Within HSE06 hybrid DFT, BiScS3 [R3c] is found to have a calculated bandgap energy of 2.4 eV.

Within r2SCAN+U, CuLiO [I4/mmm] is found to have a heat of formation of -1.4 eV/atom. When it is measured, the formation enthalpy is -391.1 kJ/mol, or -1.351 eV/atom (powder, 298 K, HCl solution calorimetry at room temperature).

LaNiO4 [P-1] was studied in Boltzmann equation in r2SCAN+U (remark: without scattering by spins), where its κ_lat anisotropy ratio (max/min) at 300 K from BTE calculations using r2SCAN with a Hubbard U correction equals 2.00, its κ_lat along the lowest-conductivity axis (T = 300 K, BTE, r²SCAN+U) equals 5.07 W/m-K and its κl,avg (300 K, phonon BTE, r2SCAN+U) equals 7.17 W/m-K.

Pd5Ca4P5 [Cmcm] was studied in r2SCAN+rVV10, with independent particles, where its extinction coefficient k of the film at 365 nm equals 1.75 and its refractive index n of the film at 365 nm equals 2.24.

Within r2SCAN+U, NiAsO3 [P-31m] (temperature: 300, grain: 50) (remark: without scattering by spins) is found to have a largest eigenvalue of κ_lat (r2SCAN+U, phonon BTE, T = 300 K) of 21.25 W/m-K, an average κL at 300 K without isotope scattering (r2SCAN+U, phonon BTE) of 19.26 W/m-K, a lattice thermal conductivity along the a axis at 300 K from the Boltzmann transport equation with r2SCAN+U of 21.25 W/m-K, a r2SCAN+U phonon thermal conductivity in the b direction at 300 K from the Boltzmann transport equation of 21.25 W/m-K and a lattice thermal conductivity along the c axis at 300 K (BTE, r2SCAN+U) of 14.77 W/m-K.

Within r2SCAN meta-GGA, InZnYb [P6_3/mmc] is found to have a magnetic moment of 0.0 Bohr magnetons per atom.

Ti8Al [Cmcm] was studied in r2SCAN meta-GGA, where its magnetic moment equals 0.0 Bohr magnetons per atom.

MoNbSr2O6 [C2/m] was studied in r2SCAN+rVV10, where its heat of formation equals -3.0 eV/atom.

ZnBe2Te3 [Cc] was studied in r2SCAN meta-GGA, where its lattice contribution to the thermal conductivity along a at 300 K (Boltzmann transport, r2SCAN functional) equals 18.09 W/m-K, its component of the lattice thermal conductivity tensor along b at 300 K (DFT-r2SCAN, BTE) equals 16.04 W/m-K, its c-axis phonon thermal conductivity κph at T = 300 K (Boltzmann transport equation, r²SCAN meta-GGA) equals 17.87 W/m-K, its MFP below which phonons contribute 50% of κ_lat at 300 K (r²SCAN, BTE) equals 212.8 nm, its isotropic average of the lattice thermal conductivity tensor at 300 K without isotopic disorder (phonon Boltzmann equation, r2SCAN meta-GGA) equals 18.83 W/m-K and its fractional four-phonon contribution to the inverse lifetime of heat-carrying phonons at 300 K from Boltzmann transport theory at the r2SCAN level equals 7.0 %.

Al2SeS [P3m1] was studied in HSE06 hybrid DFT, where its calculated minimum direct band gap equals 1.04 eV and its calculated fundamental gap including spin–orbit effects equals 0.97 eV.

Al2CaO4 [P2_1/m] was studied in HSE06 hybrid DFT, where its lattice thermal conductivity along the most conductive direction at 300 K from the Boltzmann transport equation with HSE06 equals 20.89 W/m-K.

Nb2CaO4 [Pbcm] was studied in PBE0, where its calculated minimum direct band gap equals 3.08 eV, its calculated fundamental gap including spin–orbit effects equals 2.76 eV, its density ρ equals 5.53 g cm⁻³ and its energy relative to competing phases equals -98 meV/atom.

Within r2SCAN meta-GGA, In2Ag2TeS3 [C2] is found to have a magnetic moment of 0.0 Bohr magnetons per atom.

Within r2SCAN meta-GGA, PbFe3 [Pmmn] is found to have a maximum atomic magnetic moment μ_max of 2.93 μ_B, a Js of 1.58 T and a magnitude of the spin polarisation P at the Fermi energy of 44 %.

NaYSe2O6 [R3] was studied in DD-r2SCANH with spin-orbit coupling, where its lowest direct band-to-band transition energy minus band gap in DD-r2SCANH equals 0.18 eV.

Bi2Al3Te [I4/mmm] was studied in r2SCAN+rVV10, where its heat of formation equals 0.1 eV/atom.